DFT results

* CePdBi (space group P63/mmc): PBEsol+SOC magnetic moment 0.32 μB per atom
* La3GeS2 (space group P-3m1): PET-OMAD-S (machine-learned potential) volume 26.5 Å³ per atom
* Cs2ZnF5 (space group P4/mmm), -1% biaxial strain in the (001) plane: WC (remark: doubtful: the average over energy may be far from the value at the Fermi level itself, and can even change the other way) density of states within about 0.2 eV of the Fermi level 0.864 states/eV per atom
* MgB2SiO6 (space group R-3): HSE06 density 3.448 g/cm³, mean distance to the nearest neighbour 1.489 Å, lattice constant a 4.480 Å, lattice constant c 14.13 Å, mean distance from the Mg site to its 6 nearest neighbours 2.127 Å
* Cu2ZnSnS4 (space group I-42m): HSE06 formation energy -0.59 eV per atom; vs expt.: Cu2ZnSnS4 (I-4): formation enthalpy -467.6 kJ/mol
* FrPtF6 (space group R-3m), under biaxial strain of +2% in the (0001) plane: r²SCAN-L density of states within about 0.2 eV of the Fermi level 1.631 states/eV per atom, energy relative to the unstrained cell 0.059 meV/atom, mean in-plane stress, positive in tension 0.417 GPa
* TiNb3C2 (space group P3m1): SevenNet-0 (machine-learned potential) volume 14.0 Å³ per atom
* TiW3CN3 (space group Pmm2): HSE06 calculated band gap 0.00 eV
* 4H-ZnS (space group P63mc), under an applied pressure of 5 GPa: HSE12s calculated smallest direct gap 3.881 eV; vs expt.: ZnS (4H, P63mc) at ambient pressure: band gap 3.85 eV
* MgScPtAg (space group F-43m): AM05 calculated band gap 0.00 eV
* ordered Mg0.875Hg0.125O (space group Cmmm): PBEsol transverse speed of sound in a polycrystal 4.269 km/s, elastic Debye temperature 652.2 K
* Ti3S2Se4 (space group P3m1), +1% biaxial strain in the (0001) plane, other dimensions held: r²SCAN+D3(BJ) (remark: without LO-TO splitting) highest zone-center phonon 357 cm⁻¹